Q: What does PET-MAD-S 1.6 (machine-learned potential) give for baddeleyite-type titania?
A: The average volume per atom is 10 A^3/atom.
As measured, it has a volume of 8.68 Å³/atom (diffraction).

Task: estimate the PBE0 result for rhombohedral In₃ScO₆ in R3.
Answer: theoretical E_g 4.4 eV